compound; symmetry; functional; volume [Å³/atom]; measured
SnMgP2; I-42d; HSE; 25; -
Hf5MnSb3; P63/mcm; r²SCAN; 20; -
Co2Nb3Si; Fd-3m; r²SCAN; 14; -
Pd7Te; Fm-3m; r²SCAN; 16; -
In12BeHg5Cu12S30; P1; r²SCANh; 22; -
scheelite-type BaMoO4; I41/a; r²SCAN; 17; volume = 16.67 Å³/atom (298 K, diffraction)
Pd3Te4; C2/m; r²SCAN; 24; -
Bi4Mo2O11(O2); P1; r²SCAN+rVV10; 14; -